DFT (PBEsol) predicts that a (110) slab of BaMg$_{3}$ (Fm$\bar{3}$m, No. 225) (film thickness 11.0 Å) has an electronic DOS in a window of about ±0.2 eV centered on the Fermi energy of 0.898 states/eV per atom.
DFT (PBEsol) predicts that a neutral iron-on-magnesium antisite in MgFe$_{2}$ (P6$_{3}$/mmc, No. 194) (simulation box of 36 atoms) has an electronic DOS in a window of about ±0.4 eV centered on the Fermi energy of 1.009 states/eV per atom, a DOS spin polarization near E$_{F}$ of -8.48 %, a total spin magnetic moment of the cell of 41.33 μ_B and a maximum spin magnetic moment on a single atom of 2.782 μ_B.
DFT-LDA predicts that a (100) slab of AlBAs$_{2}$ (P$\bar{4}$m2, No. 115) (film thickness 16.4 Å) has an E$_{vac}$ − E$_{VBM}$ of 4.8 eV.
HSE06 hybrid DFT predicts that a substitutional arsenic impurity at the mercury site in Cu$_{2}$HgSnS$_{4}$ (I$\bar{4}$2m, No. 121) (substituted fraction x = 1/4) has a theoretical largest gap near E$_{F}$ of 0.334 eV and a theoretical electronic gap between occupied and empty levels of 0.000 eV. Measurements on undoped Cu2HgSnS4 (I-42m) find a band gap of 0.9 eV (powder, diffuse reflectance).
r2SCAN meta-GGA gives a (101) slab of Fe$_{3}$Pt$_{2}$ (I4/mmm, No. 139) (film thickness 7.9 Å) an electronic DOS in a window of about ±0.2 eV centered on the Fermi energy of 0.706 states/eV per atom, a DOS spin polarization near E$_{F}$ of -57.47 % and a maximum spin magnetic moment on a single atom of 3.358 μ_B.
r2SCAN meta-GGA predicts that BaMgAsH (P4/nmm, No. 129) has an orientationally averaged effective hole mass (harmonic average) of 0.630 m₀.
HSE12s gives a (110) film of Sc4PdIn3 (about 9 Å thick (on the ordered crystal's own axes), with Tl for the outermost In) a theoretical E$_{g}$ of 0.0 eV.
r2SCAN meta-GGA predicts that a substitutional magnesium impurity at the tin site in CaGa$_{2}$Sn (Pnma, No. 62) (substituted fraction x = 1/8) has an electronic DOS in a window of about ±0.4 eV centered on the Fermi energy of 0.240 states/eV per atom.
DFT (PBEsol) gives Cr$_{2}$Fe$_{5}$ (I4/mmm, No. 139) (remark: without LO-TO splitting) a top zone-centre optical mode of 310 cm^-1.
DFT-LDA predicts that a (10$\bar{1}$1) slab of Sc$_{3}$Zr$_{2}$N$_{4}$ (R$\bar{3}$m, No. 166) (film thickness 5.5 Å) has an electronic DOS in a window of about ±0.2 eV centered on the Fermi energy of 0.782 states/eV per atom.
r2SCAN meta-GGA predicts that Zn3CuSn3SiP8 (C2) has an average nearest-neighbor distance around Zn (CN = 4) of 2.374 Å and an average nearest-neighbor distance around Cu (CN = 4) of 2.277 Å.
DFT (PBEsol) predicts that a (100)-oriented film of HfPd$_{2}$Au$_{6}$ (approximately 12 Å thick, indexed in the unit cell of the ordered structure) has an electronic DOS in a window of about ±0.2 eV centered on the Fermi energy of 0.446 states/eV per atom.
DFT (PBEsol) gives a (100) slab of LaInO (P4/nmm, No. 129) (film thickness 10.1 Å) a workfunction of 2.4 eV.
DFT (PBEsol) predicts that a substitutional manganese impurity at the iron site in La$_{2}$FeIr$_{3}$P$_{4}$ (P$\bar{4}$m2, No. 115) (substituted fraction x = 1/4) (remark: doubtful) has a unit cell dimension a of 4.146 Å, a lattice constant c of 9.500 Å, a mean distance between the dopant and its 4 nearest neighbours of 2.441 Å and a change in cell volume per atom of 0.351 %.
r2SCAN+D3(BJ)-ATM gives a neutral native aluminum interstitial in Au$_{3}$GaAl$_{2}$ (P2$_{1}$/m, No. 11) (simulation box of 24 atoms) an electronic DOS in a window of about ±0.4 eV centered on the Fermi energy of 0.213 states/eV per atom.
rVV10 predicts that Al substituting for V in 1T-VS2 (P-3m1) (25% Al) has a unit cell dimension a of 3.343 Å, a lattice constant c of 5.671 Å, a mean distance between the dopant and its 6 nearest neighbours of 2.401 Å and a change in cell volume per atom of 3.535 %.
r2SCAN meta-GGA gives a substitutional bismuth impurity at the nickel site in La$_{2}$NiPtO$_{6}$ (C2/m, No. 12) (substituted fraction x = 1/4) (remark: not the ground state) a theoretical largest gap near E$_{F}$ of 1.233 eV and a theoretical electronic gap between occupied and empty levels of 0.000 eV.
r2SCAN meta-GGA gives a substitutional niobium impurity at the iron site in full-Heusler Co$_{2}$FeSi (substituted fraction x = 1/8) a unit cell dimension a of 5.637 Å, a mean distance between the dopant and its 8 nearest neighbours of 2.506 Å and a change in cell volume per atom of 2.138 %.
r2SCAN meta-GGA gives the neutral vanadium vacancy (10-fold site) in ZrTiV$_{2}$Si$_{8}$ (P1, No. 1) (simulation box of 36 atoms) a mean outward displacement of first-shell atoms from the defect site of -0.084 Å and a displacement d$_{max}$ of the most displaced host atom of 0.160 Å.
r2SCAN+rVV10 predicts that a neutral Bi vacancy in Ca2BiAs (P4/mmm) (32-atom cell, from the pure elements) has a ΔE$_{f}$ of 1.2 eV.
r2SCAN meta-GGA gives CoPd$_{2}$PtNi$_{8}$B$_{4}$ (Cm, No. 8) an average volume per atom of 10 Å³/atom.
r2SCAN meta-GGA gives the (101) surface of Sc4ZrAg5 (P4/mmm) (9.9 Å film) an electronic DOS in a window of about ±0.2 eV centered on the Fermi energy of 1.002 states/eV per atom.
DFT-LDA predicts that a sheet of AgC2S2O6F6 (P-1) (1 layer) (remark: doubtful: it includes the strain energy of another functional's geometry) has a ΔH$_{f}$ of -1.4 eV/atom.
HSE06 hybrid DFT gives Ba$_{2}$HfZrF$_{12}$ (C222, No. 21) a crystallographic density D$_{x}$ of 5.343 g/cm3, a unit cell dimension a of 7.628 Å, a b lattice parameter of 11.37 Å, a lattice constant c of 5.535 Å, an average nearest-neighbor distance around Zr (CN = 8) of 2.133 Å and an average nearest-neighbor distance around Hf (CN = 8) of 2.113 Å.